DFT results

Formula  Symmetry  Case  Theory  Remark  Result  expt.
CoTaNbO6  Cm  -  DFT (PBEsol)  doubtful: the cell and its end members may not have kept one structure  energy of mixing from CoTa2O6 and CoNb2O6 in the C2/m structure -0.773 meV/atom  -
(11-20) trigonal Sn<sub>2</sub>SiGe<sub>3</sub> surface  P3m1  8.5 Å film, hydrogen-capped  DFT (PBE)  -  surface energy relative to the bulk and H2 molecules 0.281 J/m²  -
Ta<sub>4</sub>PtPdS<sub>4</sub>Se<sub>8</sub>  -  nanosheet  DFT (PBE)  -  energy of mixing from PdTa2S2Se4 and PtTa2S2Se4 as such sheets -0.450 meV/atom  -
cubic ordered Si<sub>0.125</sub>Ge<sub>0.875</sub>  P-43m  -  PET-OMat-S (machine-learned potential)  -  shear modulus (Hill average) 44.98 GPa; Young's modulus (Hill average) 107.3 GPa; energy of mixing from Si and Ge in the Fd-3m structure 9.880 meV/atom; Poisson's ratio (Hill average) 0.193; Vickers hardness (empirical estimate) 6.793 GPa; longitudinal speed of sound in a polycrystal 4.984 km/s  -
lonsdaleite (C)  P63/mmc  -  DFT (PBE)  -  lattice constant a 2.511 Å; lattice constant c 4.179 Å; density 3.497 g/cm³; mean distance to the nearest neighbour 1.542 Å; shortest distance between two atoms other than H 1.542 Å  a = 2.518, c = 4.183 Å (polycrystal, XRD Rietveld refinement); C (fcc): density = 3.515 g/cm³
rhombohedral ordered Ga<sub>0.75</sub>Al<sub>0.25</sub>P<sub>0.25</sub>As<sub>0.75</sub>  R3m  -  DFT (PBEsol)  -  formation energy -0.36 eV per atom  -
delta-Al<sub>3</sub>Ni<sub>2</sub>  -  -  DFT (PBE)  -  lattice constant a 4.042 Å; lattice constant c 4.906 Å; density 4.744 g/cm³; mean distance to the nearest neighbour 2.444 Å; shortest distance between two atoms 2.442 Å  a = 4.04, c = 4.9 Å (D5_13 type), density = 4.787 g/cm³ (X-ray)
(11-20) rhombohedral Sr<sub>2</sub>F<sub>3</sub>Cl surface  R3m  8.3 Å film  PBEsol+D3(BJ)  -  electron affinity 0.58 eV  -
hexagonal Hg  P6/mmm  -  DFT (PBEsol)  -  density of states within about 0.4 eV of the Fermi level 0.259 states/eV per atom  -
(10-10) wurtzite ZnO surface  -  11.4 Å film  HSE06@PBE  -  electron affinity 4.87 eV  electron affinity = 4.6 eV (single crystal, (10-10) face, sputtered and annealed, extrapolated to time zero after annealing, ARUPS)
MnP  -  slab model of the (100) surface, about 10 Å thick, with As for the outermost P  r2SCAN meta-GGA  -  density of states within about 0.2 eV of the Fermi level 0.408 states/eV per atom; spin polarisation near the Fermi level -37.17 %; largest spin moment on one atom 2.857 μB  -
WMoSe4  P-6m2  Sb substituting for W, 1 in 4  r2SCAN+D3(BJ)  -  substitution energy 4.56 eV  -